Calculated properties

compound & symmetry & case & measured & theory & remark & cell volume per atom [Å3/atom] \\
\hline
titanium monosilicide & Cmmm, no. 65 & - & - & r2SCAN+rVV10 & - & 14 \\
Ti$_{5}$SiN$_{8}$ & F-43m, no. 216 & - & - & DFT (PBE) & - & 11 \\
ordered GeTe$_{0.25}$Se$_{0.75}$ & R3m, no. 160 & at 8 GPa & - & DFT-LDA & - & 20 \\
GaYN$_{2}$ & R-3m, no. 166 & - & - & PET-MAD-S 1.6 (machine-learned potential) & - & 12 \\
ordered W$_{0.5}$Mo$_{0.5}$S$_{0.25}$Te$_{1.75}$ & Pm, no. 6 & +1% uniaxial strain along [100] & - & rev-vdW-DF2 & - & 25 \\
ordered ZnSe$_{0.25}$Te$_{0.75}$ & I-42m, no. 121 & - & - & DFT (r2SCAN) & - & 27 \\
Ti$_{3}$WO$_{8}$ & C2/m, no. 12 & - & - & PET-OMat-S (machine-learned potential) & - & 11 \\
PbZnTe2 & P-4m2 & - & - & PET-OMat-S (machine-learned potential) & - & 38 \\
iridium ditelluride & P-3m1, no. 164 & -1.5% biaxial strain in the (11-20) plane & unstrained IrTe2 (C2): volume 23.77 Å³/atom (100 K, diffraction) & PBE+D3(BJ) & - & 23 \\
AlGa$_{2}$As$_{3}$ & P3m1, no. 156 & - & - & DFT-LDA & - & 22 \\
FeTiSr$_{2}$O$_{6}$ & Fm-3m, no. 225 & +3% uniaxial strain along [110] & - & PET-OMat-S (machine-learned potential) & - & 12 \\
In2Al2PAs3 & Cm & -0.8% uniaxial strain along [010] & - & DFT (PBEsol) & - & 25 \\
ZnCaPI & R3m, no. 160 & - & - & PET-MAD-S 1.6 (machine-learned potential) & - & 27 \\
InScO$_{3}$ & R3c, no. 161 & - & - & SevenNet-l3i5 (machine-learned potential) & - & 13 \\
SiCO$_{4}$ & P2$_{1}$, no. 4 & +1.6% biaxial strain in the (010) plane & - & PET-MAD-S 1.6 (machine-learned potential) & - & 11 \\
KNbO3 & Amm2 & - & volume 12.94 Å³/atom (diffraction) & DFT (PBEsol) & - & 13 \\
ordered ZnSe$_{0.5}$Te$_{0.5}$ & R-3m, no. 166 & - & - & DFT-LDA & - & 20 \\
half-Heusler PdScSb & - & - & - & PET-OMat-S (machine-learned potential) & - & 22 \\
tetragonal tungsten silicide & - & -0.75% uniaxial strain along [100] & unstrained WSi2 (I4/mmm): volume 13.48 Å³/atom (diffraction) & optB88-vdW & - & 14 \\
HfSSe & P2/m, no. 10 & +0.5% uniaxial strain along [001] & - & PBE+D3(BJ) & - & 23 \\
ordered In$_{0.8}$Al$_{0.2}$P$_{0.8}$Sb$_{0.2}$ & Cm, no. 8 & - & - & DFT (PBE) & - & 27 \\
CaF2-type cobalt disilicide & - & -3% uniaxial strain along [110] & unstrained CoSi2 (Fm-3m): volume 12.87 Å³/atom (diffraction) & GFN1-xTB (tight binding) & - & 14 \\
Zr$_{2}$CS$_{2}$ & I4/mmm, no. 139 & - & - & r2SCAN+D3(BJ) & doubtful & 21 \\
tellurium-I & - & +1.5% biaxial strain in the (10-10) plane & unstrained Te (P3121): volume 33.99 Å³/atom (diffraction) & PBEsol+D3 & - & 32 \\
AgCuCl2 & P3m1 & - & - & GFN1-xTB (tight binding) & - & 24 \\
BaPd2P2 & P4/mmm & - & - & DFT (PBEsol) & - & 20 \\
fcc titanium & - & - & Ti (P63/mmc): volume 17.66 Å³/atom (diffraction) & GFN1-xTB (tight binding) & - & 18 \\
Co$_{6}$ScGe$_{6}$ & P6/mmm, no. 191 & - & - & DFT (PBEsol) & - & 13 \\
ordered Si$_{0.5}$Sn$_{0.5}$ & Cc, no. 9 & - & - & DFT-LDA & - & 25 \\
ordered Sn$_{0.25}$Si$_{0.75}$O$_{2}$ & C2/m, no. 12 & - & - & DFT (PBE) & - & 9 \\
V$_{6}$BC$_{3}$ & Amm2, no. 38 & - & - & DFT (PBEsol) & - & 9 \\
rubidium aluminate & Fd-3m, no. 227 & +0.8% biaxial strain in the (001) plane & unstrained RbAlO2 (Fd-3m): volume 15.47 Å³/atom (diffraction) & RPBE & - & 17 \\